Hg₃I₂Te₂ (No. 35)
functional: r²SCAN+rVV10
mean atomic volume: 37.0 Å³/atom
experimental value: Hg3I2Te2 (C2/c): volume 34.77 Å³/atom (diffraction)

Se₃SnZr (No. 148)
functional: HSE
calculated band gap: 0.63 eV
experimental value: Se3SnZr (orthorhombic needle-like phase, Pnma): band gap 1.07 eV (powder, diffuse reflectance)

B₂CNb₂ (No. 164)
functional: r²SCAN
mean atomic volume: 10.0 Å³/atom

GeLaO₆Ta (No. 149)
functional: r²SCAN
mean atomic volume: 13.2 Å³/atom

O₁₃Pb₂SnTa₄ (No. 8), temperature: 300
functional: r²SCAN
maximum directional lattice thermal conductivity at 300 K from the Boltzmann transport equation with r2SCAN: 1.38 W/m-K
κL (avg., isotopically pure, 300 K, r2SCAN-BTE): 1.22 W/m-K
four-phonon scattering fraction for heat-carrying modes at 300 K from the Boltzmann transport equation with r2SCAN: 24.3 %
κ-weighted median phonon MFP (r2SCAN, BTE, 300 K): 1.5 nm
r2SCAN-BTE κl ∥ a at 300 K: 1.37 W/m-K
lattice thermal conductivity along the b axis at 300 K (BTE, r2SCAN): 1.21 W/m-K

Cu₇H₆Ru (No. 225), spin-orbit: if heavy
functional: isotropic Eliashberg theory in r²SCAN
isotropic Migdal–Eliashberg critical temperature: 6.4 K

Sr2ZrO4 (Pbca)
functional: r²SCAN
static k value: 25.6

Bi₂MgO₉PbTi₂ (No. 1)
functional: HSE
mean atomic volume: 13.7 Å³/atom

GeHf₂O₈Sn (No. 121)
functional: r²SCAN
mean atomic volume: 10.8 Å³/atom

In₁₆O₁₇ (No. 8), temperature: 900, bands: hse06, carriers: electrons, doping: 19
functional: strained cells' levels (r²SCAN, without spin-orbit coupling)
conduction-band deformation potential: 6.8 eV

HfO₄Pt (No. 74)
functional: r²SCAN
orientationally averaged coefficient of linear thermal expansion αL at 300 K from fully quasiharmonic r²SCAN calculations: 2.6 10⁻⁶/K
fraction of the positive contribution to thermal expansion canceled by modes with negative Grüneisen parameters at 300 K (r2SCAN): 26 %
r2SCAN lattice thermal conductivity to linear CTE ratio κL/α at 300 K: 8.74 MW/m

cubic perovskite KBiO3 (Pm-3m), (110) surface
functional: r²SCAN
work function φ: 6.91 eV

S (R-3), (10-11) surface
functional: r²SCAN+rVV10
surface energy σ: 0.15 J m-2

CdRh₂Se₄ (No. 227)
functional: DD-r²SCANH with spin-orbit coupling
calculated band gap: 0.99 eV

Pb2As (P-3m1)
functional: optB86b-vdW
calculated density: 9.66 g/cm³
total DOS at the Fermi energy: 0.52 per eV per atom

BaBiHg (No. 156)
functional: r²SCAN
modulus of elasticity in shear: 15 GPa
Young's modulus (Y): 39 GPa

As₈Cd₄Ge₂SiSn (No. 81)
functional: r²SCAN+rVV10
net magnetic moment μ: 0.00 μ_B/atom

Bi₃K₃O₁₈Ti₄V₂ (No. 3)
functional: HSE06, on the structure from r²SCAN
electronic dielectric constant: 4.58

CuO₆Sr₂Ta (No. 12)
functional: r²SCAN+U
mean atomic volume: 12.2 Å³/atom

KBa2V4Si2N11 (P4bm)
functional: at 0 K, r²SCAN
max. clamped EO coefficient rij: 7.31 pm/V
maximum clamped electro-optic figure of merit n³r: 141.5 pm/V
maximum clamped electro-optic figure of merit n³r/ε (ε along the field): 9.12 pm/V

CuI (copper(I) iodide) (No. 12), (201) facet
functional: r²SCAN+rVV10
surface energy σ: 0.15 J m-2

rippite (KNbO₇Si₂)
functional: at 0 K, r²SCAN
max. clamped EO coefficient rij: 10.85 pm/V
n³r^S in the optimum orientation: 57.0 pm/V
largest clamped electro-optic figure of merit n³r/ε with ε along the field: 8.18 pm/V

Ag₃O₄Rb₁₀ (No. 166)
functional: r²SCAN+rVV10
mean atomic volume: 27.0 Å³/atom

Co3NiB4 (Pm)
functional: r²SCAN
net magnetic moment μ: 0.00 μ_B/atom

CaO₄Sb₂ (No. 12)
functional: HSE
calculated smallest valence-to-conduction band separation at the same k-point: 4.11 eV

Ge6W8Mo3As6Te5Se2S15 (P3)
functional: r²SCAN+rVV10
κ-weighted median phonon MFP (r2SCAN, BTE, 300 K): 243.9 nm
κL (avg., isotopically pure, 300 K, r2SCAN-BTE): 40.56 W/m-K
four-phonon scattering fraction for heat-carrying modes at 300 K from the Boltzmann transport equation with r2SCAN: 6.0 %

B₂Co₃Ni (No. 28)
functional: r²SCAN
largest site-resolved magnetic moment: 1.49 μ_B
Js: 0.00 T
modulus of the electron spin polarization P(EF): 0.00 %
energy of the lowest non-ferromagnetic order relative to the ferromagnetic state: -11 meV per magnetic atom

BaO₆SnWZn (No. 160)
functional: derived from HSE06, and from the Bethe-Salpeter equation (on r²SCAN's bands, from G0W0's gap), with any spin-orbit correction
lowest bright exciton energy (incl. any SOC shift): 3.48 eV

Cu₂GeTe₄Zn (No. 7)
functional: r²SCAN+rVV10
modulus of elasticity in shear: 27 GPa
Young's modulus (Y): 70 GPa

LuGa2Al (Cmcm), (110) surface
functional: r²SCAN
surface energy σ: 1.09 J m-2

Ba₂F₆Hg (112̄1) (No. 164)
functional: r²SCAN
remark: perhaps lowered by a distortion
surface energy σ: 0.37 J m-2

Pb2CoTeO6 (P21/c)
functional: r²SCAN+U
bulk modulus K: 137 GPa